| Formula | Functional | Computed smallest valence-to-conduction band separation at the same k-point [eV] | Density [g/cm3] | ΔE vs. competing phases [meV atom⁻¹] | measured |
|---|---|---|---|---|---|
| α-CdP2 | HSE | 2.41 | 4.11 | -58 | density 4.19 g/cm³ (α, single crystal, directly measured density); CdP2 (P43212): band gap 2.06 eV (single crystal, 300 K) |